Calculated properties

ordered Rb0.5K0.5CaAs in P4mm, #99 was studied in hybrid DFT (HSE06), where its calculated smallest direct gap equals 2.216 eV. Within SCAN, TlNaAg2Se2 in P-3m1, #164 (remark: doubtful: the gap is so narrow that the bands may be crossed or inverted) is found to have a calculated smallest direct gap of 0.100 eV. Within DFT (PBEsol), ordered Sc0.25Ga0.25Al0.5N in P-42m, #111 is found to have a calculated smallest direct gap of 3.351 eV. Within DFT (r2SCAN), RbCsSc2Se4 in P-6m2 is found to have a calculated smallest direct gap of 2.433 eV. Within DFT (PBEsol), Al4AsSb3 in P-4m2 (+1% uniaxial strain along [100]) is found to have a calculated smallest direct gap of 0.782 eV. InMoO4F in C2/m, #12 (under 6 GPa pressure) was studied in DFT (PBEsol), where its calculated smallest direct gap equals 3.668 eV. Li2ZnSiSe4 in I-4, #82 (in the Li2CdSiSe4 lattice) was studied in DFT (r2SCAN), where its calculated smallest direct gap equals 3.027 eV. Na2LaO6I in R-3, #148 (biaxially strained by +2% in the (11-20) plane) was studied in hybrid DFT (HSE06), where its calculated smallest direct gap equals 4.359 eV. Ca3SiO in Imma, #74 (under uniaxial strain of -2.4% in the [010] direction) was studied in ωB97X, where its calculated smallest direct gap equals 3.861 eV. When unstrained Ca3SiO (Imma) is measured, the band gap is 0.87 eV (powder, diffuse reflectance). TiSnO4 in I4_1/amd, #141 was studied in DD-PBE0, where its calculated smallest direct gap equals 5.048 eV. Within LDA+SOC, FrGaO2 in I-42d, #122 (biaxially strained by -3.6% in the (001) plane) is found to have a calculated smallest direct gap of 2.765 eV. Within HISS, ordered In0.5Ga0.5P0.5Sb0.5 in P3m1, #156 is found to have a calculated smallest direct gap of 0.945 eV.